DFT results

Crystal	Space group	Method	Theoretical band gap with spin-orbit coupling [eV]	experiment
ordered Rb0.75K0.25TlCl2	R-3m	HSE06 hybrid DFT	4.36	-
HfTi2Te6	P-31m	r2SCAN+rVV10	0.00	-
Al12HfMg16	R3m	r2SCAN meta-GGA	0.00	-
Sc2Ti3TaN6	C2/m	r2SCAN meta-GGA	0.00	-
CrMoTa4	P4/mmm	r2SCAN meta-GGA	0.00	-
InRuSr2N	P4/mmm	HSE06 hybrid DFT	0.00	-
Cu2PtPd	Fm-3m	r2SCAN meta-GGA	0.00	-
GaTi3Hf3Sb2	P-62m	r2SCAN meta-GGA	0.00	-
Y2MgAu	P4/mmm	r2SCAN meta-GGA	0.00	-
TaPdTe5	Cmcm	HSE06 hybrid DFT	0.00	band gap 0 eV (layered orthorhombic, metallic, no gap)
AgSbSeS	P4/mmm	HSE06 hybrid DFT	0.00	-
Sn4Y10C3	I4/mmm	r2SCAN meta-GGA	0.00	-
TlNa2SbSe4	I-4m2	r2SCAN+rVV10	0.00	-
SnInMgY	Pmmm	r2SCAN meta-GGA	0.00	-
Sc2HfRu3	P-3m1	r2SCAN meta-GGA	0.00	-
Pd3MgSb2	C2/m	r2SCAN meta-GGA	0.00	-
Zn4PtNi15	P4/mmm	r2SCAN meta-GGA	0.00	-
InTiZrHf	P4/nmm	r2SCAN meta-GGA	0.00	-
Pu2SrLiN4	Cmcm	r2SCAN meta-GGA	0.00	-
IrAlFeO6	P-31c	r2SCAN+U	0.07	-
Ni5RuPt6	Immm	r2SCAN meta-GGA	0.00	-
Al4In3AuBa2	P-4m2	r2SCAN meta-GGA	0.00	-
AuPt6V	P4/mmm	r2SCAN meta-GGA	0.00	-
PbTe3	I4/mmm	HSE06 hybrid DFT	0.00	-